DFT results

1. A15 V₃Pt (space group Pm-3n), +1.5% (110) biaxial strain: MEAM (force field) average volume per atom 14.2 Å^3/atom [lab value: unstrained V3Pt (Pm-3n): volume 13.89 Å³/atom (diffraction)]
2. rhombohedral K₂CdSe₂O₆ (space group R-3m), +0.5% (0001) biaxial strain: PET-OMat-S (machine-learned potential) strain-induced change in total energy 0.306 meV/atom, average in-plane stress (tensile positive) 0.570 GPa